MACE-MPA-0 (machine-learned potential) run on orthorhombic Ti6Mn3TlIn2 (Cmmm, #65) (remark: doubtful: it relaxed to a cell whose proportions differ from the given one's by over 8%) finished: volume per atom = 16.3 A^3/atom
HSEsol run on tetragonal Cs2SrMnI4Br2 (I4/mmm, #139) (remark: doubtful: the cell and its end members may not have kept one structure) finished: Cs2SrMnBr6–Cs2SrMnI6 mixing energy (Fm-3m endmembers as reference) = 1.351 meV per atom
HSE run on HfZrCSb (P63mc) finished: D(E) averaged from about 0.2 eV below to about 0.2 eV above EF = 0.392 states/eV per atom
WC run on rhombohedral Na4BaP2 (R-3m, #166) finished: Debye characteristic temperature from elastic data = 296.5 K
r²SCAN run on trigonal HfCrC (P3m1, #156) finished: a = 3.117 Å, c = 4.810 Å, density = 9.948 g/cc, mean nearest-neighbour (NN) spacing = 2.107 Å
HSE run on wurtzite InP (P63mc), +1.5% uniaxial strain along [1-100], other dimensions held finished: computed direct gap Eg,dir = 1.333 eV; vs expt.: InP (P63mc): band gap = 1.42 eV (nanostructure, 300 K, photoluminescence)
r²SCAN run on CsKLiInCl6 (P3m1) finished: effective mass of electrons = 0.70 m0
HSE run on rhombohedral B2NP (R3m, #160) finished: computed direct gap Eg,dir = 2.298 eV